Calculated properties

| formula | symmetry | system | lab value | method | result |
|---|---|---|---|---|---|
| CaVTeO6 | #163 | - | - | r2SCAN+U | ρ_calc 4.58 g cm⁻³; formation energy ΔE_cp relative to the most competing phases 9 meV per atom |
| Sc4CoGe8 | #25 | - | - | DFT (r2SCAN) | volume 17.7 Å3/atom |
| Mn3Ge2 | R-3m | - | - | DFT (r2SCAN) | volume 15.1 Å3/atom |
| (001) As2TeS2 surface | #12 | - | - | r2SCAN+rVV10 | E_surf 0.23 J m⁻² |
| Th2SnC2 | #15 | - | - | DFT (r2SCAN) | net magnetization 0.00 Bohr magnetons per atom |
| Sc3Co8Sn | #156 | - | - | DFT (r2SCAN) | enthalpy of formation -0.23 eV/atom |
| Cs2KSbF6 | #225 | - | - | DFT (r2SCAN) | net magnetization 0.00 Bohr magnetons per atom |
| (331) Co7NiSi16 surface | #225 | treated as non-magnetic | - | DFT (r2SCAN) | E_surf 1.89 J m⁻² |
| ZnMnTi2O6 | #148 | - | - | r2SCAN+U | shear modulus 64 GPa; Young's modulus 172 GPa |
| Zr4Ti3 | #174 | - | - | DFT (r2SCAN) | net magnetization 0.03 Bohr magnetons per atom |
| orthorhombic germanium telluride | - | treated as non-magnetic | GeTe (R3m): formation enthalpy -49.5 kJ/mol (powder, 298 K) | r2SCAN+rVV10 | enthalpy of formation -0.02 eV/atom |
| CoMnN2 | #160 | - | - | DFT (r2SCAN) | enthalpy of formation -0.19 eV/atom |
| Fe3Ge | Pm-3m | - | - | PBEsol+DMFT at 600 K with a fixed double counting | magnetic-ion character at the poorer band edge in DMFT, set to 0 if gapless or if a wide band determines the gap 0.00 %; DMFT average long-lived local moment per Fe atom 1.72 μ_B |
| ZnBe2Te3 | #44 | - | - | HSE06+D3 | computed band gap E_g 2.50 eV |
| ZrMnSi2 | #55 | - | - | DFT (r2SCAN) | shear modulus 107 GPa; Young's modulus 255 GPa |
| Ti6GeN | R-3m | - | - | DFT (r2SCAN) | bulk modulus K 148 GPa |
| (021) CoPt3O6 surface | #65 | - | - | DFT (r2SCAN) | ionization potential 5.98 eV |
| sibirskite (CaBO2(OH)) | - | - | - | the RPA on formation and cohesion (on r2SCAN's orbitals) | RPA cohesive energy 5.40 eV/atom; RPA formation energy -2.59 eV/atom |
| Ti2Fe3Pt3 | #47 | - | - | DFT (r2SCAN) | shear modulus 79 GPa; Young's modulus 210 GPa |
| (21-31) hexagonal tantalum disilicide surface | - | - | - | DFT (r2SCAN) | E_surf 2.28 J m⁻² |
| Sm4AlSe2 | Cmcm | - | - | r2SCAN+rVV10 | volume 28.0 Å3/atom |
| Ba2Sb2O7 | #74 | - | - | DFT (r2SCAN) | computed minimum direct band gap 2.16 eV |
| AgAl(SO4)2 | #12 | - | - | hybrid DFT (HSE06) | computed minimum direct band gap 5.79 eV |
| NaSr2Ta3O9 | #164 | - | - | DFT (r2SCAN) | enthalpy of formation -3.07 eV/atom |
| Mo6Ni6C | Fd-3m | - | - | DFT (r2SCAN) | volume 12.2 Å3/atom |
| Fe7Ga | #139 | - | - | r2SCAN with spin-orbit coupling, self-consistent | K (self-consistent r2SCAN+SOC) 0.37 MJ/m³; magnetocrystalline anisotropy energy per magnetic site in r2SCAN with self-consistent spin-orbit coupling 0.032 meV |
| magnesium metaborate | #15 | - | - | the RPA on the volume (on r2SCAN's orbitals) | RPA equilibrium volume 7.81 Å3/atom |
| NaAg4F5 | #87 | - | - | hybrid DFT (HSE06) | computed minimum direct band gap 1.88 eV |
| (110) NbRh surface | #123 | - | - | DFT (r2SCAN) | work function Φ 4.37 eV |
| Na13Pb2 | P-1 | - | - | DFT (r2SCAN) | volume 32.7 Å3/atom |
| Sc5AsSe4 | Immm | - | - | DFT (r2SCAN) | net magnetization 0.00 Bohr magnetons per atom |
| (21-30) Sc3SiN2 surface | #194 | - | - | DFT (r2SCAN) | E_surf 1.72 J m⁻² |